## Fe3Co4PtNi4 [Pmm2]
DFT-LDA results
calculated energy gap: 0.00 eV

## Se5TeZn6 [No. 146]
HSEsol results
calculated energy gap: 2.35 eV

## Mo3NbS6Se6W2 [No. 189], uniaxial [0001] strain of +3%
GFN1-xTB (tight binding) results
calculated energy gap: 0.00 eV

## GeSiSn2 [No. 115], -1% (001) biaxial strain
MACE-MPA-0 (machine-learned potential) results
lowest zone-centre optic mode frequency (negative when imaginary): 66.94 cm^-1

## otavite (cadmium(II) carbonate) [No. 167]
GW (G₀W₀@PBE) results
calculated energy gap: 4.57 eV

## zinc chromium aluminum oxide Zn3CrAlO6 [No. 160]
r²SCAN results
net spin moment: 0.27 μB/atom

## H6LiNaSi [No. 216], ε = +1% along [111], all other strain components zero
HSE06@PBE results
calculated smallest valence-to-conduction band gap at the same k-point: 2.880 eV

## Cd4Hg2SSe5 [P3m1], +0.8% biaxial strain in the (11-20) plane
PBE+D3 results
ΔE vs. the undeformed cell: 0.604 meV/atom
mean in-plane stress (negative in compression): 0.470 GPa

## GePd2Si [No. 26]
MACE-MPA-0 (machine-learned potential) results
average volume per atom: 15.5 Å³/atom

## zirconium hafnium oxide ZrHfO4 [No. 11], at 6 GPa
GGA-PBEsol results
average volume per atom: 10.6 Å³/atom

## Hf4CN3 [Cmmm]
PET-OMat-S (machine-learned potential) results
average volume per atom: 11.9 Å³/atom

## Pb2BiTaO6 [R-3]
r²SCAN results
directionally averaged hole effective mass (harmonic mean): 0.497 mₑ

## As2GaIn2P [No. 8], +1% (001) biaxial strain
r2SCAN+D4 results
average volume per atom: 25.6 Å³/atom

## AlBN2 [P3m1], +1.5% biaxial strain in the (0001) plane
GGA-PBEsol results
average volume per atom: 8.4 Å³/atom

## intermetallic RuNiAl2 [No. 65], P4/mmm-type order, 67% pairs of dissimilar atoms
GGA-PBEsol results
lattice constant a: 6.026 angstrom
unit-cell edge length b: 11.54 angstrom
c lattice constant: 2.880 angstrom
ρ_calc: 7.090 g/cm³
average nearest-neighbour interatomic distance: 2.534 angstrom

## HfReS3Se [No. 156], +3% [1-100]/[0001] shear strain
PBE+D3(BJ) results
average DOS within approximately ±0.2 eV of the Fermi level: 0.474 states/eV per atom
ΔE vs. the undeformed cell: 0.566 meV/atom
shear stress τ: 0.291 GPa

## calcium tin oxide CaSnO2, sheet, -0.8% in-plane biaxial strain
HSE06@PBE results
conduction band minimum below the vacuum level: 1.80 eV

## magnesium cadmium zinc oxide Mg2CdZn2O5 [No. 160]
SCAN results
directionally averaged hole effective mass (harmonic mean): 1.102 mₑ

## thortveitite-type In2Ge2O7 [C2/m]
GGA-PBEsol results
lattice constant a: 6.658 angstrom
unit-cell edge length b: 8.869 angstrom
c lattice constant: 4.961 angstrom
ρ_calc: 5.645 g/cm³
average nearest-neighbour interatomic distance: 1.823 angstrom
conventional unit cell angle β: 102.1 deg
measured: a = 6.647, b = 8.773, c = 4.918 Å (300 K, X-ray diffraction, on the paper's own axes)

## tantalum molybdenum sulfide TaMoS4 [No. 8], -1.5% (100) biaxial strain
PBE+D3(BJ) results
calculated energy gap: 0.00 eV

## scandium bismuth iron oxide ScBi2FeO6 [No. 146]
PET-OMat-S (machine-learned potential) results
remark: not the ground state
compression modulus: 103 GPa

## B2GaInN4 [No. 156]
GGA-PBE results
average volume per atom: 9.7 Å³/atom

## CdMgSSe [P3m1], +0.75% biaxial strain in the (0001) plane
GGA-PBEsol results
average volume per atom: 25.5 Å³/atom

## Hf3S4Se4Ti [No. 156]
GGA-PBE results
remark: doubtful: it includes the strain energy of another functional's geometry
heat of formation: -1.44 eV per atom